Simulation summary

With DD-RSH-CAM, we obtain for Mg4Zn4S5Se3 (space group P3m1) a theoretical largest eigenvalue gap in the neighborhood of the Fermi level of 3.727 eV and a theoretical HOMO-LUMO gap of 3.727 eV.
Calculations on Cu substituting for Ag in AgAlS2 (space group R-3m) (25% Cu) with HSE06 yield a theoretical largest eigenvalue gap in the neighborhood of the Fermi level of 2.635 eV and a theoretical HOMO-LUMO gap of 2.635 eV. In the lab, undoped AgAlS2 (I-42d) shows a band gap of 3.19 eV (single crystal, 300 K, thermoreflectance).
Calculations on Si-site Bi (Bi_Si) (site 1 of 2) in ordered Ge0.6Si0.4 (space group #119) (substituted fraction x = 1/20) with HSE06 yield a theoretical largest eigenvalue gap in the neighborhood of the Fermi level of 0.896 eV and a theoretical HOMO-LUMO gap of 0.000 eV. As measured, Ge0.6Si0.4 (alloy, amorphous) has an optical gap of 1.53 eV (film, hydrogenated (about 10 at.% H), E04 gap (absorption 10^4 cm-1), photothermal deflection spectroscopy).
Calculations on ordered Mg0.25Cd0.5Zn0.25Se (space group #111) with HSE06 yield a theoretical largest eigenvalue gap in the neighborhood of the Fermi level of 2.141 eV and a theoretical HOMO-LUMO gap of 2.141 eV.
With DD-PBE0, we obtain for Cs2MgFeC6N6 (space group #225) a theoretical largest eigenvalue gap in the neighborhood of the Fermi level of 7.540 eV and a theoretical HOMO-LUMO gap of 7.540 eV.
With HSE06, we obtain for Ta-site Sc (Sc_Ta) in LaTaO4 (space group #36) (substituted fraction x = 1/4) a theoretical largest eigenvalue gap in the neighborhood of the Fermi level of 2.182 eV, a theoretical HOMO-LUMO gap of 1.990 eV, a total magnetization of the cell of 2 Bohr magnetons and a largest atomic spin magnetic moment of 0.816 Bohr magnetons.
With HSE06+D3(BJ), we obtain for the neutral Br vacancy (V_Br) (site 1 of 2) in SbBrCl3 (space group #1) (supercell size: 30 atoms) a theoretical largest eigenvalue gap in the neighborhood of the Fermi level of 1.519 eV, a theoretical HOMO-LUMO gap of 1.057 eV, a total magnetization of the cell of 1 Bohr magnetons and a largest atomic spin magnetic moment of 0.298 Bohr magnetons.
Calculations on Zr substituting for Mo in wolframite-type MgMoO4 (space group P2/c) (12.5% Zr) with PBEsol yield a theoretical largest eigenvalue gap in the neighborhood of the Fermi level of 2.345 eV and a theoretical HOMO-LUMO gap of 0.000 eV. Experiment gives undoped MgMoO4 (C2/m) a band gap of 4.97 eV (single crystal, optical absorption edge).
Calculations on Mg-site In (In_Mg) in MgV2O6 (space group #15) (substituted fraction x = 1/4) with r²SCAN yield a theoretical largest eigenvalue gap in the neighborhood of the Fermi level of 2.993 eV and a theoretical HOMO-LUMO gap of 0.000 eV.
With LDA, we obtain for Ca4O3F2 (space group #12) a theoretical largest eigenvalue gap in the neighborhood of the Fermi level of 3.986 eV and a theoretical HOMO-LUMO gap of 3.986 eV.
With HSE06, we obtain for CaNiO3 (space group #167) a theoretical largest eigenvalue gap in the neighborhood of the Fermi level of 0.407 eV and a theoretical HOMO-LUMO gap of 0.407 eV.
With r²SCAN, we obtain for Cd4Hg2SeTe5 (space group #156) a theoretical largest eigenvalue gap in the neighborhood of the Fermi level of 0.323 eV and a theoretical HOMO-LUMO gap of 0.323 eV.
With r²SCAN+rVV10, we obtain for the neutral Ag vacancy (V_Ag) in CoAg3C6N6 (space group #162) (supercell size: 32 atoms) a theoretical largest eigenvalue gap in the neighborhood of the Fermi level of 3.461 eV and a theoretical HOMO-LUMO gap of 0.056 eV.
With HSE06, we obtain for S substituting for Te (site 2 of 2) in RbScTe2 (space group R3m) (1 in 14) a theoretical largest eigenvalue gap in the neighborhood of the Fermi level of 1.779 eV and a theoretical HOMO-LUMO gap of 1.779 eV.
With r²SCANh, we obtain for S-site P (P_S) in FrNa2AsS4 (space group #121) (substituted fraction x = 1/16) a theoretical largest eigenvalue gap in the neighborhood of the Fermi level of 1.646 eV, a theoretical HOMO-LUMO gap of 1.646 eV, a total magnetization of the cell of 1 Bohr magnetons and a largest atomic spin magnetic moment of 0.364 Bohr magnetons.
With HSE06, we obtain for YGaAl2N4 (space group Pm) a theoretical largest eigenvalue gap in the neighborhood of the Fermi level of 3.385 eV and a theoretical HOMO-LUMO gap of 3.385 eV.
With HSE06, we obtain for AgCd2AlTe4 (space group #121) a theoretical largest eigenvalue gap in the neighborhood of the Fermi level of 1.756 eV and a theoretical HOMO-LUMO gap of 1.756 eV.
With WC, we obtain for a nanosheet of ZrSe2Cl2 a theoretical largest eigenvalue gap in the neighborhood of the Fermi level of 1.530 eV and a theoretical HOMO-LUMO gap of 1.530 eV.
Calculations on N-site P (P_N) (site 2 of 3) in Ba2VN3 (space group #64) (substituted fraction x = 1/12) with MS2 yield a theoretical largest eigenvalue gap in the neighborhood of the Fermi level of 1.490 eV and a theoretical HOMO-LUMO gap of 1.490 eV.
Calculations on Ag-site Lu (Lu_Ag) in chalcopyrite AgInTe2 (substituted fraction x = 1/8) with HSE06 yield a theoretical largest eigenvalue gap in the neighborhood of the Fermi level of 0.869 eV and a theoretical HOMO-LUMO gap of 0.000 eV. In experiments on undoped AgInTe2 (chalcopyrite, I-42d), the band gap is 0.95 eV (thermal gap at 0 K).
Calculations on S-site I (I_S) in RbTlS (space group #156) (substituted fraction x = 1/9) with AK13 yield a theoretical largest eigenvalue gap in the neighborhood of the Fermi level of 2.630 eV and a theoretical HOMO-LUMO gap of 0.000 eV.
With PBEsol, we obtain for W-site Bi (Bi_W) in WPbO4 (space group #198) (substituted fraction x = 1/4) a theoretical largest eigenvalue gap in the neighborhood of the Fermi level of 1.949 eV and a theoretical HOMO-LUMO gap of 0.000 eV. Measurements on undoped WPbO4 (I41/a) find an optical gap of 4.3 eV (exciton peak from polarized reflectivity).
Calculations on Ga substituting for In (site 1 of 2) in HgIn2Se2Te2 (space group C2) (1 in 10) with r²SCAN yield a theoretical largest eigenvalue gap in the neighborhood of the Fermi level of 0.857 eV and a theoretical HOMO-LUMO gap of 0.857 eV.
With DD-RSH-CAM, we obtain for S-site O (O_S) in ordered AgInS0.5Te1.5 (space group #5) (substituted fraction x = 1/4) a theoretical largest eigenvalue gap in the neighborhood of the Fermi level of 1.006 eV and a theoretical HOMO-LUMO gap of 1.006 eV.